* Pd3Co5Si8 in Cm, +3% uniaxial strain along [100]: DFT-PBE DOS within ~0.4 eV of EF 0.350 states/eV per atom, strain-induced change in total energy 6.283 meV/atom, uniaxial stress σ (positive in tension) 5.234 GPa
* Sn3V2S2Se8 in P3m1: PBE+D3(BJ) DOS within ~0.4 eV of EF 0.414 states/eV per atom, spin polarization P close to the Fermi level 71.02 %, max. atomic spin moment ms 1.308 Bohr magnetons
* ordered Zr0.5Ti0.5GeSi in P2, No. 3, biaxial ε∥ = +1%, (001) plane: SCAN DOS within ~0.4 eV of EF 0.355 states/eV per atom
* ferberite (FeWO4) in P2/c, No. 13, under uniaxial strain of +1.6% in the [001] direction: DFT-PBE DOS within ~0.4 eV of EF 0.463 states/eV per atom, spin polarization P close to the Fermi level -99.81 %, max. atomic spin moment ms 3.576 Bohr magnetons, strain-induced change in total energy 1.689 meV/atom, uniaxial stress σ (positive in tension) 3.157 GPa [observed: FeWO4 (P2/c): ordered moment 4.75 μB (for Fe, at 30 K, by neutron diffraction, on a powder)]
* MnPtAs in F-43m, spins ferromagnetic: DFT (LDA) DOS within ~0.4 eV of EF 0.311 states/eV per atom, spin polarization P close to the Fermi level 79.58 %, max. atomic spin moment ms 3.619 Bohr magnetons
* Na9Ga4 in Cmcm, No. 63, P = 3 GPa: optB86b-vdW (remark: doubtful) DOS within ~0.4 eV of EF 0.379 states/eV per atom
* Hf3ReS8 in P-6m2, No. 187: LDA (VWN) (remark: doubtful) DOS within ~0.4 eV of EF 0.303 states/eV per atom
* Mn5Si3 in P63/mcm, No. 193, under uniaxial strain of +1% in the [11-20] direction: DFT-PBEsol DOS within ~0.4 eV of EF 1.175 states/eV per atom, strain-induced change in total energy 1.181 meV/atom, uniaxial stress σ (positive in tension) 3.825 GPa
* MnAu in Pm-3m, No. 221: MS2 DOS within ~0.4 eV of EF 0.460 states/eV per atom, max. atomic spin moment ms 3.884 Bohr magnetons [observed: MnAu (phase not stated): ordered moment 4.6 μB (for Mn, neutron diffraction)]
* MgAl3B8 in C2/m: optB88-vdW (remark: doubtful) DOS within ~0.4 eV of EF 0.107 states/eV per atom
* Ti3CN2 in C2/m, No. 12: DFT-r2SCAN DOS within ~0.4 eV of EF 0.346 states/eV per atom
* Fe3Co10Pt in P3m1, No. 156, biaxial ε∥ = -2%, (0001) plane: DFT-PBEsol DOS within ~0.4 eV of EF 1.173 states/eV per atom, spin polarization P close to the Fermi level -28.97 %, max. atomic spin moment ms 2.129 Bohr magnetons, strain-induced change in total energy 14.19 meV/atom, average of the two in-plane principal stresses (tension taken as positive) -10.81 GPa
* ordered NbS1.25Se0.75 in P3m1, No. 156, biaxial ε∥ = +3%, (0001) plane: DFT-r2SCAN (remark: doubtful) DOS within ~0.4 eV of EF 0.699 states/eV per atom
* rock-salt HgTe in Fm-3m: DFT-PBE DOS within ~0.4 eV of EF 0.472 states/eV per atom
* TiV2MoN4 in P-3m1, No. 164, ordered P-3m1 structure with 18% unlike-atom pairs: DFT-PBEsol DOS within ~0.4 eV of EF 0.335 states/eV per atom, total energy with respect to the P3m1 configuration with 9% unlike-atom pairs -17.46 meV/atom
* Zr3NbTi4Si8 in Pmm2, No. 25: DFT-PBE DOS within ~0.4 eV of EF 0.581 states/eV per atom
* NiSe2 in Pa-3, No. 205, biaxial ε∥ = +1.5%, (111) plane: DFT-PBEsol DOS within ~0.4 eV of EF 0.613 states/eV per atom, strain-induced change in total energy 4.257 meV/atom, average of the two in-plane principal stresses (tension taken as positive) 2.633 GPa
* BaSr2Ru3O9 in P4/mmm: DFT-PBEsol DOS within ~0.4 eV of EF 0.565 states/eV per atom, spin polarization P close to the Fermi level -1.66 %, max. atomic spin moment ms 1.049 Bohr magnetons
* cubic perovskite SrFeO3, magnetic moments reversed on every other (001) plane: DFT-PBEsol (remark: doubtful) DOS within ~0.4 eV of EF 0.308 states/eV per atom
* Mg14AlSb in P-6m2: SCAN DOS within ~0.4 eV of EF 0.391 states/eV per atom
* ordered W0.125Mo0.875N in P3m1, No. 156, biaxial ε∥ = -1.5%, (0001) plane: DFT-PBE DOS within ~0.4 eV of EF 0.422 states/eV per atom, strain-induced change in total energy 9.748 meV/atom, average of the two in-plane principal stresses (tension taken as positive) -9.556 GPa
* orthorhombic WTe2, under uniaxial strain of -2% in the [010] direction: PBE+D3(BJ) DOS within ~0.4 eV of EF 0.267 states/eV per atom, strain-induced change in total energy 4.789 meV/atom, uniaxial stress σ (positive in tension) -3.006 GPa
* Nb2Ti3W3N8 in P3m1, No. 156, biaxial ε∥ = +1%, (0001) plane: DFT (LDA) DOS within ~0.4 eV of EF 0.359 states/eV per atom
* CoNi7Al8 in Pmmm, No. 47, biaxial ε∥ = -0.5%, (001) plane: DFT-PBE DOS within ~0.4 eV of EF 0.465 states/eV per atom, spin polarization P close to the Fermi level -2.18 %, max. atomic spin moment ms 0.510 Bohr magnetons, strain-induced change in total energy 0.334 meV/atom, average of the two in-plane principal stresses (tension taken as positive) -0.782 GPa